At the HSE level, BaBi2O4 [C2/m] shows a calculated least direct gap of 3.92 eV. At the r²SCAN level, AlCo₅Zr₂B₂ [P4/mbm] shows a magnetic moment of 0.16 μB per atom. At the r²SCAN level, Cu₂SiS₃ [P2₁/c] (gap: G0W0, wavelength: 589, thickness: 500) shows a calculated Kane energy of the transition across the least direct gap of 0.04 eV. According to AFQMC on cohesion (against r2SCAN), LiRb₂AsO₄ [Cmc2₁] has a correction by AFQMC to the cohesive energy of 0.04 eV per atom. According to r²SCAN, Pd₄SrSi [Pnma] has a shear modulus of 35 GPa and a Young's modulus of 94 GPa. At the r²SCAN level, Al₂BeSiN₄ [Pc] shows a bulk modulus of 221 GPa. At the r²SCAN level, Te (tellurium) [P-3m1] shows a volume of 34.9 Å³ per atom. Measurements on Te (P3221) find a volume of 33.77 Å³/atom (diffraction). At the PBEsol+DMFT at 600 K with a fixed double counting, paramagnetic level, CoHfGe [Pnma] shows a paramagnet's gap by DMFT of 0.0 eV, a mass enhancement by DMFT of 1.37, an electronic heat capacity coefficient γ by DMFT, per formula unit of 9.3 mJ/(mol K²), a largest instantaneous local moment along one axis by DMFT of 1.43 μB and a paramagnet's largest lasting local moment along one axis by DMFT of 0.28 μB. According to HSE, RhScSe [F-43m] has a calculated band gap of 0.00 eV. According to r²SCAN, anti-Ruddlesden-Popper Sr4P2O [I4/mmm] has a shear modulus of 37 GPa and a Young's modulus of 90 GPa. At the r²SCAN level, CoFe₄V [P4/mmm] shows a largest atomic moment of 2.96 μB, a magnetisation of 1.71 T and a size of the spin polarisation at Fermi level of 22 %. At the HSE level, PaTl₃F₈ [Pm-3m] shows a calculated least direct gap of 4.42 eV. According to r²SCAN, wolframite-type manganese tungstate has a gain of a spin spiral over the lowest collinear order of 0.0 meV per magnetic atom, a twist of the spin spiral of 0 ° per nm, an angle from collinear of the spiral's nearest spins that turn of 0.00 ° and a share of a twist's cost that competing couplings take away of 40 %. At the r²SCAN level, perovskite potassium magnesium hydride shows a shear modulus of 35 GPa and a Young's modulus of 80 GPa. At the derived from r2SCAN and from AFQMC on cohesion (with the RPA's size correction) level, reidite (ZrSiO4) [I41/a] shows a cohesive energy by AFQMC per volume of 0.7148 eV/Å³. At the r²SCAN level, a (1 1 0) slab of Rh₇Tb₄Sb₆ [Im-3m] shows a surface energy of 1.30 J/m².